DFT results

As measured, Ca2FeReO6 (P21/c) has an ordered moment of 4 μB (for Fe, give or take 0.2, in one of two coexisting monoclinic phases, at 2 K, by neutron diffraction, on a powder) and a saturation moment per atom of 0.22 μB (double perovskite, 4.2 K, at 5 T). Within DFT-r2SCAN, Ca2FeReO6 (P21/c) is found to have a largest local moment of 3.74 μB, a magnetic polarization J of 0.00 T and a FM stabilisation energy against the most favourable competing order of -73 meV per magnetic atom.